DFT results

With GGA-PBE, we obtain for Sn2GeSi11C2 in Cm a calculated band gap E_g of 0.00 eV.
Calculations on the (1 0 0) surface plane of TaV in Cmmm (4.8 Å film) with LDA yield a calculated band gap E_g of 0.00 eV.
With GGA-PBE, we obtain for an atomically thin sheet of Ta2Mo2O11 in R-3m (2 layers) a calculated band gap E_g of 2.65 eV.
With HSE06@PBE, we obtain for an atomically thin sheet of beta-gallium monoselenide (2 layers) a calculated band gap E_g of 2.25 eV. In the lab, GaSe (P63/mmc) shows a band gap of 2.3 eV (film, 3 layers, 77 K, scanning tunnelling spectroscopy).
With HSE06@PBE, we obtain for GaAs (gallium monoarsenide) a calculated band gap E_g of 0.77 eV. As measured, it has a band gap of 1.42 eV (zincblende, 298 K).
With GW (G₀W₀@PBE), we obtain for Al3GaP2As2 in R3m a calculated band gap E_g of 1.96 eV.
Calculations on PbCaTi2O6 in I-42m with r²SCAN yield a calculated band gap E_g of 2.21 eV.
With PBE+D3(BJ), we obtain for a sheet of 2H-SnS2 in P-3m1 (3 layers) a calculated band gap E_g of 1.48 eV. As measured, SnS2 (P-3m1) has a band gap of 2.27 eV (monolayer).
Calculations on ScNb3Re2 in Imm2 with RPBE yield a calculated band gap E_g of 0.00 eV.
With PBE+D3(BJ), we obtain for Se2S in C2 a calculated band gap E_g of 0.95 eV.
With HSE, we obtain for baddeleyite-type titanium(IV) oxide a calculated band gap E_g of 3.77 eV. When TiO2 (phase not stated) is measured, the band gap is 3.0 eV (298 K).
With MS2, we obtain for cubic strontium zirconium trioxide in Pm-3m a calculated band gap E_g of 3.65 eV.
With GGA-PBEsol, we obtain for Al2Se3 (dialuminum triselenide) in Cc a calculated band gap E_g of 1.83 eV. As measured, it has a band gap of 3.1 eV (α, monoclinic).
With r²SCAN, we obtain for a slab model of the (100) surface of Ni2MnGa (about 8 Å thick ({110} on the underlying tetragonal axes), with Sc for the outermost Mn) a calculated band gap E_g of 0.00 eV.
Calculations on the (0 0 1) surface plane of scheelite-type NaO4I (8.5 Å film) with HSEsol yield a calculated band gap E_g of 4.15 eV.
With r2SCAN+D3(BJ), we obtain for In2GaSeS3 in P3m1 a calculated band gap E_g of 0.00 eV.
Calculations on the (11-20) surface plane of chromium gallium carbide MAX phase (7.1 Å film) with GGA-PBE (remark: doubtful) yield a calculated band gap E_g of 0.00 eV. Experimentally, bulk Cr2GaC (Cr2AlC type, P63/mmc) has a band gap of 0 eV (a metal, no gap).
Calculations on InGaSe2 in R3m with LDA yield a calculated band gap E_g of 0.16 eV.
With WC, we obtain for GaAlAs2 in Pmc21 a calculated band gap E_g of 0.97 eV.
Calculations on orthorhombic zinc monoarsenide with HSE06@PBE yield a calculated band gap E_g of 0.92 eV. When it is measured, the band gap is 0.9 eV (diffuse reflectance).
With HSE, we obtain for the (11-20) surface plane of PbSb2O6-type strontium metaantimonate in P-31m (10.7 Å film) a calculated band gap E_g of 3.58 eV. As measured, bulk SrSb2O6 (P-31m) has a band gap of 5.0 eV (powder, optical).
Calculations on the (1 1 0) surface plane of TiSnS4 in Imma (10.2 Å film) with HSE yield a calculated band gap E_g of 1.69 eV.
Calculations on Zn4Se2STe in Pmm2 with HSE06+D3(BJ) yield a calculated band gap E_g of 2.01 eV.
Calculations on an atomically thin sheet of BiSb3Se2Te4 with GGA-PBE yield a calculated band gap E_g of 0.67 eV.
Calculations on an atomically thin sheet of HfZrSe2S2 with HSE yield a calculated band gap E_g of 1.16 eV.
With WC, we obtain for the (10-10) surface plane of Na2LiF3 in P-3m1 (5.5 Å film) a calculated band gap E_g of 5.89 eV.
With GGA-PBE, we obtain for the (11-20) surface of SnSi2Ge3 in P3m1 (4.1 Å film, hydrogen-capped) a calculated band gap E_g of 2.01 eV.
Calculations on InGaB6N4P4 in Cm with PBE+D3(BJ) yield a calculated band gap E_g of 0.00 eV.
Calculations on LuInTa2O8 in P2 with LDA yield a calculated band gap E_g of 3.65 eV.
With HSE06@PBE, we obtain for the (11-20) surface of MgHgS2 in R3m (8.3 Å film) a calculated band gap E_g of 2.58 eV.
With optB88-vdW, we obtain for the (1 0 0) surface plane of LaSi2NbO8 in I-4m2 (10.3 Å film) a calculated band gap E_g of 2.43 eV.
With HSEsol, we obtain for the (1 1 0) surface plane of beta-cristobalite silicon(IV) oxide in I-42d (5.3 Å film) a calculated band gap E_g of 5.94 eV. Experiment gives bulk SiO2 (phase not stated) a band gap of 9.0 eV (300 K).